Simulation summary

compound, symmetry, system, functional, remark, result, observed
Au2MgZn, P4/mmm, -, SOGGA, -, volume 16 Å³/atom, -
Na2HfZr3N6, Cm, -, SOGGA, doubtful, electron effective mass 0.74 m_e, -
MgZn4O5, I-4, -, PBEsol+D3(BJ), -, computed smallest direct gap 1.118 eV, "Zn0.8Mg0.2O (alloy, Fm-3m): smallest direct gap 4.73 eV (film, abstract says band gap)"
K2GaH5, P4/mmm, lattice parameters set to K2AlH5 values, LDA, -, lowest optical phonon at the zone centre (negative if imaginary) 93.17 cm⁻¹, -